Computed values

Calculations on tetragonal Sc2WMo in #99 with r2SCAN yield an electron-phonon resistivity at 300 K of 19 micro-ohm cm. Calculations on rhombohedral Zr2Mo3Al in #166 with r2SCAN yield an electron-phonon resistivity at 300 K of 26 micro-ohm cm. With r2SCAN, we obtain for tetragonal BaAuInGe2 in #107 (using the BaAuAlGe2 cell parameters) an electron-phonon resistivity at 300 K of 14 micro-ohm cm. With PBEsol, we obtain for orthorhombic ZrNiB4 in #65 an electron-phonon resistivity at 300 K of 24 micro-ohm cm. With r2SCAN, we obtain for BaScMg in Imma an electron-phonon resistivity at 300 K of 102 micro-ohm cm. Calculations on HfZnGa2 in P4/mmm (on the lattice of TiZnGa2) with PBEsol yield an electron-phonon resistivity at 300 K of 6 micro-ohm cm. With PBEsol, we obtain for Ta3W2Mo in P4/mmm an electron-phonon resistivity at 300 K of 5 micro-ohm cm. Calculations on tetragonal Sc3Zn2Sn in #123 with r2SCAN yield an electron-phonon resistivity at 300 K of 33 micro-ohm cm. Calculations on SrPd2P2 in I4/mmm with PBEsol yield an electron-phonon resistivity at 300 K of 20 micro-ohm cm. Calculations on tetragonal CaPd2PSi in #107 (using the CaPd2PAs cell parameters) with r2SCAN yield an electron-phonon resistivity at 300 K of 31 micro-ohm cm. With PBEsol, we obtain for cubic RuCuP in #216 an electron-phonon resistivity at 300 K of 14 micro-ohm cm. With PBEsol, we obtain for tetragonal TiNbC in #109 an electron-phonon resistivity at 300 K of 35 micro-ohm cm. With PBEsol, we obtain for Ti2AlC MAX phase an electron-phonon resistivity at 300 K of 11 micro-ohm cm. Experiment gives Ti2AlC (P63/mmc) a resistivity of 22.6 μΩ cm (298 K, electrical conductivity). With PBEsol, we obtain for MoWGe2Si2 in C2/m an electron-phonon resistivity at 300 K of 20 micro-ohm cm. With r2SCAN, we obtain for A15 Nb3Rh an electron-phonon resistivity at 300 K of 32 micro-ohm cm. Calculations on trigonal Ti2CN in #156 with PBEsol yield an electron-phonon resistivity at 300 K of 19 micro-ohm cm. Calculations on Ti5NbAl2C4 in P3m1 with r2SCAN yield an electron-phonon resistivity at 300 K of 44 micro-ohm cm. Calculations on hexagonal Pt3Al in #187 (using the Au3Al cell parameters) with PBEsol yield an electron-phonon resistivity at 300 K of 20 micro-ohm cm. Calculations on tetragonal CuHfP2 in #129 with PBEsol yield an electron-phonon resistivity at 300 K of 22 micro-ohm cm. Calculations on Ir2PdSi2 in P4/mbm (on the lattice of Co2PdSi2) with r2SCAN yield an electron-phonon resistivity at 300 K of 10 micro-ohm cm. Calculations on cubic Pd2P in #225 with PBEsol yield an electron-phonon resistivity at 300 K of 22 micro-ohm cm. With r2SCAN, we obtain for tetragonal Ti2As3S in #99 an electron-phonon resistivity at 300 K of 47 micro-ohm cm. Calculations on hexagonal ScHf2B6 in #191 with r2SCAN yield an electron-phonon resistivity at 300 K of 6 micro-ohm cm. With r2SCAN, we obtain for cubic MgHfZn2 in #225 (using the MgTiZn2 cell parameters) an electron-phonon resistivity at 300 K of 11 micro-ohm cm. Calculations on tetragonal Nb2TiAu2 in #139 with PBEsol yield an electron-phonon resistivity at 300 K of 39 micro-ohm cm. Calculations on Zr2CN in Pnnm with r2SCAN yield an electron-phonon resistivity at 300 K of 39 micro-ohm cm. Calculations on rutile RuO2 (+1% isotropic strain within the (110) plane) with PBEsol yield an electron-phonon resistivity at 300 K of 38 micro-ohm cm. When unstrained RuO2 (rutile, P42/mnm) is measured, the resistivity is 35 μΩ cm (single crystal, 295 K). With PBEsol, we obtain for cubic MgScPtRh in #216 an electron-phonon resistivity at 300 K of 8 micro-ohm cm. Calculations on rhombohedral Nb2W3Al in #166 with PBEsol yield an electron-phonon resistivity at 300 K of 19 micro-ohm cm. With r2SCAN, we obtain for rhombohedral Nb2GaC in #160 an electron-phonon resistivity at 300 K of 20 micro-ohm cm. With PBEsol, we obtain for orthorhombic SrTi2N3 in #71 an electron-phonon resistivity at 300 K of 38 micro-ohm cm. Calculations on cubic Ba2TiTaO6 in #225 with PBEsol yield an electron-phonon resistivity at 300 K of 14 micro-ohm cm.